Computed values

Within Tersoff (force field), ordered Ge0.625Si0.375 (space group R3m) (remark: without LO-TO splitting) is found to have a top optical phonon of 437 cm⁻¹.
Cs2ZnI3Cl (space group Immm) was studied in LDA (remark: doubtful: it includes the strain energy of another functional's geometry), where its energy of formation equals -1.46 eV per atom.
GaB2NAs2 (space group P3m1) was studied in LDA (remark: doubtful: the gap is so narrow that the bands may be crossed or inverted), where its calculated smallest direct gap equals 0.088 eV.
cotunnite (PbCl2) (8 GPa) was studied in r²SCAN, where its elastic Debye temperature equals 206.5 K. In the lab, PbCl2 (orthorhombic, Pnma) at ambient pressure shows a Debye temperature of 148.7 K (single crystal, 298 K, from elastic constants, isotropic Hill average from single-crystal elastic constants, Brillouin scattering).
Within HSE06, Ti2AgCu (space group P4mm) (remark: without LO-TO splitting) is found to have a top optical phonon of 314 cm⁻¹.
Within PET-OMAD-S (machine-learned potential), HfO2 (space group C2/m) is found to have a volume of 14.3 Å³ per atom. Experiment gives HfO2 (P21/c) a volume of 11.53 Å³/atom (diffraction).
Fe3PdB2 (space group Fmm2) was studied in r²SCAN, where its volume equals 9.9 Å³ per atom.
Sr6AlFeO2 (space group Fm-3m) (under uniaxial strain of -1.5% in the [111] direction, other dimensions fixed) was studied in optB88-vdW+U, where its density of states within about 0.2 eV of the Fermi level equals 1.208 states/eV per atom, its spin polarisation near the Fermi level equals -62.11 % and its largest spin moment on one atom equals 3.547 μB.
Within r²SCAN, MgAu5 (space group P-62m) is found to have a density of states within about 0.2 eV of the Fermi level of 0.264 states/eV per atom.
Within r²SCAN, ScAgF4 (space group P4/mmm) is found to have an energy of formation of -3.17 eV per atom.
Within HSE06, Rb2KInI4 (space group P2/m) is found to have a highest zone-centre vibration of the computed cell of 102.7 cm⁻¹.
Within PBEsol, Ag2SOH2 (space group Pmn21) is found to have a volume of 13.7 Å³ per atom.
ordered Sn0.75Si0.25STe (space group P1) was studied in r2SCAN+D3(BJ), where its hole mass (harmonic mean over directions) equals 1.490 m_e, its highest zone-centre vibration of the computed cell equals 516.0 cm⁻¹ and its energy of mixing from SiSTe and SnSTe in the P21/c structure equals -0.251 meV/atom.
CsKSe (space group P42/mmc) was studied in SG4, where its hole mass (harmonic mean over directions) equals 1.808 m_e, its shear modulus (Hill average) equals 5.16 GPa, its Young's modulus (Hill average) equals 13.84 GPa, its elastic constant C11 equals 22.32 GPa and its elastic constant C12 equals 12.31 GPa.
Zr2Zn3In (space group Pmm2) was studied in LDA, where its energy of formation equals -0.35 eV per atom.
KAuSe2 (space group P4/mbm) (biaxially strained by -3% in the (100) plane, cell otherwise fixed) was studied in PBEsol, where its energy relative to the unstrained cell equals 12.09 meV/atom and its mean in-plane stress, positive in tension equals -2.533 GPa.
Within B3PW91, zinc-blende CdSe (space group F-43m) (-3% biaxial strain in the (110) plane) is found to have a lowest optical phonon at the zone centre (negative if imaginary) of 168.5 cm⁻¹.
Au2InBS4 (space group I-4) was studied in HSE06, where its density equals 6.780 g/cm³, its mean distance to the nearest neighbour equals 2.152 Å, its lattice constant a equals 5.535 Å, its lattice constant c equals 10.36 Å and its mean distance from the Au site to its 4 nearest neighbours equals 2.527 Å.
ZnGa4P4S (space group R3m) was studied in HSE06 (remark: doubtful: it includes the strain energy of another functional's geometry), where its energy of formation equals -0.60 eV per atom.
Within r²SCAN, Hf2PbC (space group P63/mmc) is found to have an energy of formation of -0.75 eV per atom.
Within LDA, ordered Hf0.5Zr0.5In0.5Al0.5 (space group P4mm) is found to have a density of states within about 0.2 eV of the Fermi level of 0.743 states/eV per atom and a mean Fermi velocity of 3.941 10⁵ m/s.
Within rMS-RPBEl, ordered Ta0.5Nb0.5PtS3Se (space group Cm) (-3% biaxial strain parallel to (001)) is found to have a calculated band gap of 0.00 eV.
Fe2Pd3Zn (space group P4/mmm) was studied in LDA, where its density of states within about 0.2 eV of the Fermi level equals 0.557 states/eV per atom, its spin polarisation near the Fermi level equals -46.55 % and its largest spin moment on one atom equals 2.780 μB.
Within PBEsol, InPS3Se (space group P1) (under uniaxial strain of +3% in the [001] direction, other dimensions fixed) is found to have a lowest optical phonon at the zone centre (negative if imaginary) of 60.69 cm⁻¹, a mean electronic relative permittivity of 6.266 and a long-wavelength refractive index (mean over directions) of 2.503.